DFT results

r²SCAN predicts that rhombohedral strontium niobium sulfide (SrNbS2) (R-3m) has a volume of 22.1 Å³ per atom.

r²SCAN gives monoclinic lithium niobium oxide (LiNbO2) (Cm) (NSP calculation) a volume of 9.8 Å³ per atom. In the lab, LiNbO2 (P63/mmc) shows a volume of 9.66 Å³/atom (diffraction).

r²SCAN predicts that cubic intermetallic Zr6Fe6Co16Al (Fm-3m) has a volume of 13.4 Å³ per atom.

r²SCAN predicts that NaCl-type RbI has a volume of 50.7 Å³ per atom. Experimentally, it has a volume of 49.21 Å³/atom (diffraction).

rev-vdW-DF2 gives matlockite-type BaIF (P4/nmm) a volume of 28.5 Å³ per atom. When it is measured, the volume is 28.74 Å³/atom (diffraction).

r²SCAN gives LiLaMgIrO6 (R3) a volume of 11.6 Å³ per atom.

r²SCAN gives Nd2O2I (I4/mmm) a volume of 21.8 Å³ per atom.

r²SCAN gives SrV2Sb2 (I4/mmm) a volume of 25.1 Å³ per atom.